First-principles data

Experiment gives SrCuO2 (Cmcm) a highest zone-centre phonon of 580 cm⁻¹ (single crystal, polarized far-infrared reflectivity fit). Within vdW-DF-cx, infinite-layer SrCuO2 [P4/mmm] (remark: without LO-TO splitting) is found to have a top optical phonon of 517 cm-1.
double perovskite Ba2ScNbO6 [Fm-3m] (at 8 GPa) was studied in GGA-PBEsol, where its volume equals 13.1 Å³/atom.
Mg3CdSe4 [No. 65] was studied in GGA-PBEsol, where its calculated smallest direct gap equals 0.809 eV.
Cd4Zn2Se5Te [P3m1] was studied in Stillinger-Weber (force field), where its lowest optical phonon at the zone centre (negative if imaginary) equals 30.87 cm⁻¹.